Calculated properties

crystal & symmetry & case & measured & functional & remark & result \\
\hline
Cs2SiCl3F3 & Fmm2 & - & - & LDA & - & formation energy -2.60 eV per atom \\
orthorhombic ordered Mg$_{0.8}$Zn$_{0.2}$O (010) & Immm & 6.3 Å slab & - & r2SCAN & - & surface formation energy 1.04 J m-2 \\
Al5P3As2 & R3m & (11-20) surface, 5.9 Å film & - & PBE & - & avg. NN distance r$_{NN}$ 2.386 angstrom; geometric slab thickness excluding atomic radii 4.546 angstrom; minimum nearest-neighbour distance 2.333 angstrom \\
rhombohedral NaYF$_{4}$ (sodium yttrium tetrafluoride) & R$\bar{3}$m & Ti incorporated on the Y sublattice, site fraction 1/4 & - & r2SCAN & doubtful: it includes the strain energy of another functional's geometry & substitution energy E$_{sub}$ 3.85 eV \\
alpha-titanium(III) chloride & - & two-dimensional (2D) nanosheet, 2L & - & r2SCAN+D3(BJ) & - & ionisation energy 5.62 eV \\
rhombohedral KO$_{3}$Br (11$\bar{2}$0) & R3m & 15.1 Å slab & - & PBE & - & electron affinity χ 2.25 eV \\
orthorhombic chromium monoarsenide (010) & - & 5.4 Å slab & - & r2SCAN & doubtful: it includes the strain energy of another functional's geometry & surface formation energy 1.29 J m-2 \\
rhombohedral Al$_{2}$YLaO$_{6}$ & R32 & neutral antisite La on the Y sublattice, 40 atoms per supercell, pure elements as reference & - & LDA & doubtful: it includes the strain energy of another functional's geometry & defect formation enthalpy ΔH$_{f}$ 0.07 eV \\
NaCl-type sodium hydride & - & - & a = 4.89 Å (rock salt), density = 1.364 g/cm³ & r2SCAN & - & a 4.795 angstrom; mass per unit volume 1.446 g cm⁻³; avg. NN distance r$_{NN}$ 2.398 angstrom; minimum nearest-neighbour distance 2.398 angstrom \\
γ-H$_{2}$CdO$_{2}$ & - & - & H2CdO2 (P-3m1): band gap = 4.45 eV (nanostructure, 40 nm, optical absorption) & PBEsol & - & calculated width of the largest electronic gap close to E$_{F}$ 1.568 eV; calculated gap between the highest occupied and lowest unoccupied levels 1.568 eV \\
TiGeSi & - & (010)-oriented film, thickness: approx. 9 Å, indexing: ordered cell, substitution: Pd for outermost Ge & - & r2SCAN & - & density of states within about 0.2 eV of the Fermi energy 0.667 states/eV per atom \\
trigonal Ti$_{2}$TaSi$_{3}$C$_{6}$ & P3m1 & - & - & PBE & doubtful: the average over energy may be far from the value at the Fermi level itself, and can even change the other way & density of states within about 0.4 eV of the Fermi energy 0.179 states/eV per atom \\
Hf3Zr3CN5 & P2/m & neutral Hf-on-Zr antisite (next to 6 N), 24-atom cell & - & PBE & - & density of states within about 0.4 eV of the Fermi energy 0.283 states/eV per atom \\
rhombohedral NaKSb$_{2}$O$_{6}$ & R3 & - & - & PBE & - & volume 15.3 Å³ per atom \\
Ta2W2TiC5 & I4/mmm & - & - & PET-MAD-S 1.6 (machine-learned potential) & - & formation energy -0.45 eV per atom \\
orthorhombic ZnBe$_{3}$O$_{4}$ (110) & Amm2 & 6.4 Å slab & - & PBEsol & - & ionisation energy 6.07 eV \\
tetragonal Sn$_{4}$PbTe$_{5}$ (110) & I4/mmm & 9.7 Å slab & - & HSE06 & - & electron affinity χ 3.72 eV \\
orthorhombic PbSiGe$_{2}$ & Pmm2 & P incorporated on the Si sublattice, 25% P doping & - & PBEsol & - & density of states within about 0.4 eV of the Fermi energy 0.189 states/eV per atom \\
orthorhombic ordered Hf$_{0.5}$Ti$_{0.5}$O$_{2}$ & P2$_{1}$2$_{1}$2 & F incorporated on the O sublattice (next to 2 Hf and 1 Ti), 12.5% F doping & - & PBEsol & - & a 4.712 angstrom; unit-cell parameter b 5.163 angstrom; unit-cell edge length c 5.678 angstrom; ⟨d⟩ from the doped site to its 3 NNs 2.190 angstrom; ΔV$_{atom}$/V$_{atom}$ 2.669 % \\
monoclinic VTiSi$_{4}$ (010) & P2$_{1}$/m & 7.1 Å slab & - & LDA (VWN) & doubtful: it includes the strain energy of another functional's geometry & surface formation energy 1.86 J m-2 \\
TaAl & Cmmm & (010) surface, 19.0 Å film & - & r2SCAN & doubtful: it includes the strain energy of another functional's geometry & surface formation energy 2.16 J m-2 \\
monoclinic SnHfO$_{4}$ (001) & P2$_{1}$/c & 8.1 Å slab & - & PBEsol & doubtful: it includes the strain energy of another functional's geometry & surface formation energy 1.54 J m-2 \\
trigonal WTaSSe$_{3}$ & P3m1 & neutral interstitial Se, 24 atoms per supercell, pure elements as reference & - & PET-OMat-S (machine-learned potential) & doubtful: it includes the strain energy of another functional's geometry & defect formation enthalpy ΔH$_{f}$ 3.55 eV \\
tetragonal GeSi$_{5}$ & I$\bar{4}$m2 & As incorporated on the Si sublattice (site 1 of 3), site fraction 1/25 & - & PBEsol & - & substitution energy E$_{sub}$ 0.41 eV \\